vdW-DF-cx predicts that AcBr₂I [Cmcm, no. 63] (+2% uniaxial strain along [010]) has a theoretical VBM–CBM gap of 2.8 eV.
HSEsol gives InN₄Sc₃ [C2/m, no. 12] a theoretical VBM–CBM gap of 2.0 eV.
HSE06 predicts that Ba2MgTeO6 [C2/m] (on the lattice of Sr2MgTeO6) has a theoretical VBM–CBM gap of 4.7 eV.
r2SCAN gives Co₄GeMn₃ [I4/mmm, no. 139] (+1.6% biaxial strain in the (100) plane, other dimensions held) a theoretical VBM–CBM gap of 0.0 eV.
HSE06 gives Bi2CrInO6 [R3] a theoretical VBM–CBM gap of 3.1 eV.
HSE06 predicts that Ge₂Si₂TiZr [C2/m, no. 12] has a theoretical VBM–CBM gap of 0.0 eV.
HSE12 predicts that orthorhombic B₂Ru (+1% biaxial strain in the (010) plane) has a theoretical VBM–CBM gap of 0.0 eV. Experiment gives unstrained B2Ru (orthorhombic layered, puckered boron honeycomb, Pmmn) a band gap of 0 eV (metallic, no gap).
evGW0@r2SCAN predicts that Al₄As₄CaSe [R3m, no. 160] has a theoretical VBM–CBM gap of 2.3 eV.
r2SCAN50 gives AlGa₃P₂Sb₂ [Cmm2, no. 35] a theoretical VBM–CBM gap of 2.9 eV.
r2SCAN0 gives Cd₆HgSeTe₆ [R3m, no. 160] a theoretical VBM–CBM gap of 1.5 eV.
HSE06+D3(BJ) predicts that S₃SeTe₂Zr₃ [Cm, no. 8] has a theoretical VBM–CBM gap of 0.9 eV.
r2SCAN0 gives Sb2Te5 [Fdd2] (remark: doubtful: it relaxed to a cell whose proportions differ from the given one's by over 8%) a theoretical VBM–CBM gap of 2.1 eV.
HSE12s predicts that AuMg₄Rh [P4/mmm, no. 123] has a theoretical VBM–CBM gap of 0.0 eV.
MVS gives F₃MoO₃Rb₃ [R3, no. 146] a theoretical VBM–CBM gap of 4.6 eV.
HSE06 predicts that AlIrLiTa [F-43m, no. 216] (+4.5% biaxial strain in the (001) plane, other dimensions held) has a theoretical VBM–CBM gap of 1.0 eV.
HSE03 predicts that GeWZr [P-62m, no. 189] has a theoretical VBM–CBM gap of 0.0 eV.
HSEsol+SOC gives Ru3RhSn8 [P422] a theoretical VBM–CBM gap of 0.0 eV.
r2SCAN+SOC predicts that Ag₃Ru₃W₂ [Amm2, no. 38] (on the lattice of W2Ru3Ir3) has a theoretical VBM–CBM gap of 0.0 eV.
r2SCAN+rVV10+SOC predicts that S₂Sb [C2/m, no. 12] (-0.5% biaxial strain in the (001) plane) has a theoretical VBM–CBM gap of 0.9 eV.
HSE06 gives CoI₃ [R-3, no. 148] (at 6 GPa) a theoretical VBM–CBM gap of 1.0 eV.
N12 gives Ga₂HfPd [P4/mmm, no. 123] a theoretical VBM–CBM gap of 0.0 eV.
r2SCAN predicts that CSnZr₂ MAX phase [P6₃/mmc, no. 194] has a theoretical VBM–CBM gap of 0.0 eV.
GW (G0W0@HSE06) gives BiS₂ [P-1, no. 2] a theoretical VBM–CBM gap of 1.9 eV. Experiment gives BiS2 (monoclinic high-pressure phase, C2/m) a band gap of 1.1 eV (powder, UV-Vis-NIR spectroscopy).
OFR2 gives GeSiW₂ [Cmmm, no. 65] a theoretical VBM–CBM gap of 0.0 eV.
HSE06 predicts that Nb₄NiPd₃Ta₄ [I4mm, no. 107] (at 3 GPa) has a theoretical VBM–CBM gap of 0.0 eV.
HSE06 predicts that Mg₃N₂ [P6₃/mmc, no. 194] (-1.5% biaxial strain in the (0001) plane) has a theoretical VBM–CBM gap of 2.6 eV. Measurements on unstrained Mg3N2 (Ia-3) find a band gap of 2.8 eV.
SCAN gives Ag₂LiNaSe₂ [P-3m1, no. 164] a theoretical VBM–CBM gap of 0.4 eV.
r2SCAN gives Ag₂CuO₆Pd₃ [P2/m, no. 10] (on the lattice of Pd3Ag2AuO6) a theoretical VBM–CBM gap of 0.0 eV.
AM05+SOC gives Fe₃V [Pm-3m, no. 221] (remark: doubtful) a theoretical VBM–CBM gap of 0.0 eV.
sX-LDA gives Al₂MgSi₂ [P-3m1, no. 164] a theoretical VBM–CBM gap of 0.0 eV.
LDA (VWN) predicts that L11 CuPt (+1.5% biaxial strain in the (11-20) plane) has a theoretical VBM–CBM gap of 0.0 eV.
PBEsol+D3 predicts that Ca2BiCl [R-3m] has a theoretical VBM–CBM gap of 0.5 eV.